DFT results

Q: What does GGA-PBEsol give for a film, in (111) orientation, of gold (~13 Å thick, outermost Au replaced by W) (remark: doubtful)?
A: The work function is 5.40 eV.

Task: estimate the r2SCAN+D3(BJ) result for neutral V_Al in S-Al₂CuMg (supercell size: 32 atoms, reference: pure elements) (remark: doubtful: it includes the strain energy of another functional's geometry).
Answer: defect formation energy 1.92 eV

Q: What does LDA (VWN) give for a (0001) film of Sb (about 15 Å thick, with Bi for the outermost Sb)?
A: The computed band gap is 0.00 eV.

Task: estimate the GGA-PBEsol result for a sheet of In10AlGaTe12.
Answer: energy of mixing from In5GaTe6 and In5AlTe6 as such sheets -0.123 meV/atom

Task: estimate the DFT-LDA result for a neutral Sc vacancy (site 3 of 3) in YSc5N6 in P-3m1 (36-atom cell, from the pure elements).
Answer: defect formation energy 10.30 eV

Task: estimate the PW91 result for Nb4C3N2 in C2/m.
Answer: density of states within about 0.4 eV of the Fermi level 0.297 states/eV per atom

Task: estimate the HSE06@PBE result for the (112̄0) face of MgBeO₂ in P3m1 (film thickness 4.5 Å).
Answer: ionization energy 6.84 eV

Task: estimate the GGA-PBEsol result for RbKHgO2 in Cmcm.
Answer: volume 22.7 Å³/atom

Task: estimate the MACE-MPA-0 (machine-learned potential) result for a neutral H interstitial in GaAl3O6 in R3 (40-atom cell, from the pure elements).
Answer: defect formation energy 1.31 eV

Task: estimate the GGA-PBE result for a neutral Cu-on-Ag antisite (site 2 of 3) in CuAg7O4 in R-3m (24-atom cell, from the pure elements).
Answer: defect formation energy -0.23 eV

Q: What does GGA-PBEsol give for ordered Al₀.₂₅In₀.₇₅Sb in P4̄3m?
A: The density is 5.371 g/cm³, the mean distance to the nearest neighbour is 2.738 Å, the lattice constant a is 6.426 Å, the mean distance from Al to its 4 nearest neighbours is 2.692 Å and the mean distance from In to its 4 nearest neighbours is 2.814 Å.

Task: estimate the SCC-DFTB (tight binding) result for the (110) surface of Ag in Fm-3m (4.4 Å film).
Answer: computed band gap 0.00 eV
As measured, bulk Ag (Fm-3m) has a band gap of 0 eV (a metal, no gap).

Task: estimate the PET-MAD-S 1.6 (machine-learned potential) result for the (0 0 1) face of Sc₄YN₅ in I4/m (film thickness 4.6 Å).
Answer: surface energy 1.20 J/m2

Task: estimate the PBE+D3 result for ordered Si₀.₅Ge₁.₅As₂O in P1.
Answer: energy of formation -0.44 eV/atom

Task: estimate the GGA-PBE result for the (010) surface of HfTiVN3 in Imm2 (8.7 Å film).
Answer: work function 2.85 eV

Q: What does GGA-PBE give for the (0 1 0) face of SnGe₂C₃ in Imm2 (5.0 Å slab, dangling bonds saturated with H)?
A: The ionization energy is 4.41 eV.

Q: What does r²SCAN give for Ga5AlN6 in P31m?
A: The computed smallest direct gap is 2.663 eV.

Q: What does GGA-PBEsol give for neutral V_O (3-fold site) in magnesium orthosilicate in Pbam (supercell size: 28 atoms, reference: pure elements)?
A: The defect formation energy is 6.57 eV.

Task: estimate the GGA-PBE result for a film, in (110) orientation, of InAgYNa (~8 Å thick).
Answer: lattice constant a 5.125 Å, lattice constant b 7.746 Å, mean distance to the nearest neighbour 3.115 Å and height between the outermost atoms 5.746 Å

Task: estimate the GGA-PBE result for a film, in (100) orientation, of NbTiO₄ (~10 Å slab cut parallel to {110} of the tetragonal parent structure, with Se occupying the outermost O sites).
Answer: work function 5.06 eV

Q: What does MACE-MPA-0 (machine-learned potential) give for In_Si in PbSiC₂ in P4̄m2 (1/8 substitution)?
A: The substitution energy is 2.73 eV.

Q: What does GGA-PBEsol give for the (1 0 0) face of güggenite (Cu₂MgO₃) (film thickness 4.0 Å)?
A: The mean distance to the nearest neighbour is 1.859 Å, the distance between the film's outermost nuclei is 2.171 Å and the shortest distance between two atoms is 1.821 Å.

Q: What does PBE+D3(BJ) give for ordered AlSe₀.₅S₀.₅ in P6̄m2?
A: The lattice constant a is 3.639 Å and the lattice constant c is 16.01 Å.

Q: What does GGA-PBE give for neutral V_N (next to 3 Mo and 3 Nb) in MoNb₂TiN₄ in P6̄m2 (32-atom supercell)?
A: The mean outward shift of the defect site's first shell of neighbours is 0.019 Å and the largest shift of a host atom is 0.059 Å.

Q: What does revTPSS give for the (0 0 1) face of rutile stannic oxide (film thickness 4.8 Å)?
A: The ionization energy is 6.24 eV.
Measurements on SnO2 (P42/mnm) find an ionisation energy of 8.6 eV.

Task: estimate the GGA-PBEsol result for CuAgCo in P3m1 (remark: not the ground state).
Answer: volume 13.0 Å³/atom

Task: estimate the r²SCAN result for Mn_Cu (next to 2 Ag, 6 Cu and 4 Pt) in Cu₂AgPt in Pmm2 (x_Mn = 6.25%).
Answer: lattice constant a 2.768 Å, lattice constant b 3.735 Å, lattice constant c 5.458 Å, mean distance from the doped site to its 12 nearest neighbours 2.708 Å and change in volume per atom 0.685 %

Q: What does GGA-PBEsol give for Si_Ga in zinc-blende gallium(III) nitride in F4̄3m (1/16 substitution)?
A: The substitution energy is 0.01 eV.

Task: estimate the SevenNet-l3i5 (machine-learned potential) result for CuCo in P3̄m1.
Answer: volume 11.5 Å³/atom

Q: What does DFT-LDA give for ZrHf₂S₄Se₂ in C2/m?
A: The hole mass (harmonic mean over directions) is 0.456 m_e.

Q: What does GGA-PBE give for wurtzite zinc sulphide in P6₃mc?
A: The energy of formation is -0.83 eV/atom.
Measurements on ZnS (zincblende, F-43m) find a formation enthalpy of -206 kJ/mol (298.15 K).

Q: What does r²SCAN give for AlGa₃N₂AsP in Cm (remark: doubtful)?
A: The density of states within about 0.4 eV of the Fermi level is 0.059 states/eV per atom.